Benchmark for Be2Te7Cl6 (Pnnm)

Volume: calculated: r²SCAN+rVV10 29.31 Å³/atom | lab: 29.29 Å³/atom (diffraction)